First-principles data

hexagonal TaB2 by MACE-MPA-0 (machine-learned potential) -> formation energy -0.7 eV/atom; vs measured: formation enthalpy = -189 kJ/mol (at 298 K, by fluorine bomb calorimetry)
Ga2TeSe (space group P-6m2), ordering with P-6m2 symmetry, 30% of pairs unlike by PBE+D3(BJ) -> calculated band gap 0.2 eV; vs measured: GaTe0.5Se0.5 (alloy, monoclinic, C2/m): band gap = 1.8 eV (nanostructure, photoluminescence)
AlN, +1.6% (10-10) biaxial strain, out-of-plane dimension fixed by LDA -> energy relative to the unstrained cell 7.690 meV/atom, mean in-plane stress, positive in tension 7.526 GPa
HfZrMo4N6 (space group R3), (0001) in-plane biaxial strain of +1.6% by rSCAN -> calculated band gap 0.0 eV
Pb5C3Ge2 (space group P3m1), under 4.5 GPa by rev-vdW-DF2 -> density of states within about 0.2 eV of the Fermi level 0.282 states/eV per atom
LiAgNb2O6 (space group R3), +2.4% biaxial strain in the (0001) plane by PET-OMAD-S (machine-learned potential) -> volume 12 Å³/atom
cubic BP by r²SCAN+D3(BJ)-ATM -> static dielectric constant 9; vs measured: static permittivity = 11 (cubic, 298 K)
Co2CrGa Heusler alloy by PBEsol -> density of states within about 0.2 eV of the Fermi level 0.997 states/eV per atom, mean Fermi velocity 1.318 10⁵ m/s, spin polarisation near the Fermi level 94.83 %, shear modulus (Hill average) 83.99 GPa, Young's modulus (Hill average) 224.5 GPa, elastic constant C11 273.0 GPa
W3MoS8 (space group Imm2), +4.5% shear strain between [001] and [010] by PET-OMat-S+D3(BJ) (machine-learned potential) -> energy relative to the unstrained cell 1.321 meV/atom, shear stress 0.459 GPa
ZrTi3Si3Ge (space group Pm) by optB86b-vdW -> density of states within about 0.2 eV of the Fermi level 0.368 states/eV per atom
Hf2GeSiO8 (space group I-4m2), shear strain of +1.5% between the [110] and [001] directions by HSE06@PBE -> calculated smallest direct gap 6.803 eV
Hf2SnGeO8 (space group Immm), under 10 GPa by PBE -> volume 11 Å³/atom
WTe2, sheet, ε_biax = -1% in plane by HSEsol (remark: doubtful: the step to a band edge, which was taken from another method's bands, may not hold here) -> calculated smallest direct gap 1.883 eV
VCo2NiSi2 (space group Pmn21) by RPBE -> density of states within about 0.4 eV of the Fermi level 0.981 states/eV per atom
Ru2CoNiSi8 (space group C2/m), +2% biaxial strain in the (001) plane by PBE -> lattice constant a 14.35 Å, lattice constant b 3.922 Å, lattice constant c 6.249 Å, density 5.250 g/cm³, mean distance to the nearest neighbour 2.349 Å, shortest distance from Si to its first shell of neighbours 2.228 Å
PbHgSeTe (space group P4/mmm), at 2 GPa by PBE -> density of states within about 0.2 eV of the Fermi level 0.247 states/eV per atom, mean Fermi velocity 7.107 10⁵ m/s
Y2Sc3N5 (space group R-3m), -3% [0001] uniaxial strain by PET-OMAD-S (machine-learned potential) -> energy relative to the unstrained cell 12.12 meV/atom, uniaxial stress, positive in tension -10.18 GPa
SnGeO4 (space group P21/c) by PBE (remark: without LO-TO splitting) -> highest zone-center phonon frequency 740 cm-1
BaSi6N8 (space group Imm2), +1% (100) biaxial strain, out-of-plane dimension fixed by MACE-MPA-0 (machine-learned potential) -> energy relative to the unstrained cell 2.830 meV/atom, mean in-plane stress, positive in tension 3.627 GPa
InS (space group I4/mcm) by HSE06 -> calculated band gap 0.7 eV; vs measured: InS (orthorhombic, Pnnm): band gap = 2.07 eV (4.2 K)
Sc5GaN6 (space group C2/m) by PBEsol -> calculated smallest direct gap 0.775 eV
SrAl2TiO6 (space group R32), under 3 GPa by vdW-DF -> calculated band gap 1.8 eV
TiNbAlC (space group P-6m2), +0.5% biaxial strain in the (0001) plane by PBEsol -> lattice constant a 3.065 Å, lattice constant c 13.75 Å, density 5.336 g/cm³, mean distance to the nearest neighbour 2.306 Å, shortest distance from Nb to its first shell of neighbours 2.179 Å, longest distance from Nb to its first shell of neighbours 2.179 Å
Hf3Zr3Al6C10 (space group P3m1), at 10 GPa by r2SCAN -> density of states within about 0.4 eV of the Fermi level 0.078 states/eV per atom